C8H4FN3O3 (P-1): calculated and measured properties

Volume. Measurements give 10.57 Å³/atom (293 K, diffraction). Calculations give 9.86 Å³/atom with r²SCAN+rVV10.